{"compound": "RhCuAl6", "space_group": "P-6m2", "method": "DFT (LDA)", "DOS within ~0.2 eV of EF [states/eV per atom]": 0.357}
{"compound": "ScSi2", "space_group": "Fm-3m", "method": "rSCAN", "DOS within ~0.2 eV of EF [states/eV per atom]": 0.469, "Fermi-surface average of vF [10⁵ m/s]": 7.905}
{"compound": "ZrPd5Ga", "space_group": "P4/mmm", "system": "+1% uniaxial strain along [001]", "method": "AM05", "DOS within ~0.2 eV of EF [states/eV per atom]": 0.182}
{"compound": "La3LuIn4", "space_group": "P4/mmm, #123", "method": "DFT-HSE06", "DOS within ~0.2 eV of EF [states/eV per atom]": 0.336}
{"compound": "UV2", "space_group": "Fd-3m", "system": "+4.5% uniaxial strain along [001], other dimensions held", "method": "N12", "DOS within ~0.2 eV of EF [states/eV per atom]": 2.220, "total energy per atom referenced to zero strain [meV/atom]": 21.08, "axial stress under uniaxial loading (tensile positive) [GPa]": 9.493}
{"compound": "Cu2TeS", "space_group": "Cmc21", "system": "on the lattice of Ag2TeS", "method": "optPBE-vdW", "remark": "doubtful: a control may not isolate what it is meant to, or may not be quite as described", "DOS within ~0.2 eV of EF [states/eV per atom]": 0.140}
{"compound": "L10 NiFe", "space_group": "P4/mmm, #123", "experiment": "NiFe (alloy, Fm-3m): ordered moment 2.6 μB (for Fe, neutron diffuse scattering)", "method": "DFT-r2SCAN", "DOS within ~0.2 eV of EF [states/eV per atom]": 0.605, "Fermi-surface average of vF [10⁵ m/s]": 5.308, "spin polarization near EF [%]": -56.00, "largest single-site spin moment (m_max) [μB]": 2.953}
{"compound": "BaCaSnBiO6", "space_group": "F-43m, #216", "method": "OFR2", "DOS within ~0.2 eV of EF [states/eV per atom]": 0.105}
{"compound": "Cu3BiTe4", "space_group": "P-43m, #215", "method": "r2SCAN-L", "DOS within ~0.2 eV of EF [states/eV per atom]": 0.651}
{"compound": "Zr3CuP", "space_group": "Cmcm, #63", "method": "DFT-HSE06", "DOS within ~0.2 eV of EF [states/eV per atom]": 0.611}
{"compound": "Cr6AlSi", "space_group": "P4/mmm", "method": "PBEsol+SOC", "remark": "doubtful", "DOS within ~0.2 eV of EF [states/eV per atom]": 0.560, "largest single-site spin moment (m_max) [μB]": 1.867, "maximum absolute m_orb over all atomic sites [μB]": 0.011}
{"compound": "Fe2Rh4InGa", "space_group": "P4/mmm, #123", "method": "MGGAC", "DOS within ~0.2 eV of EF [states/eV per atom]": 0.375, "spin polarization near EF [%]": -39.48, "largest single-site spin moment (m_max) [μB]": 3.412}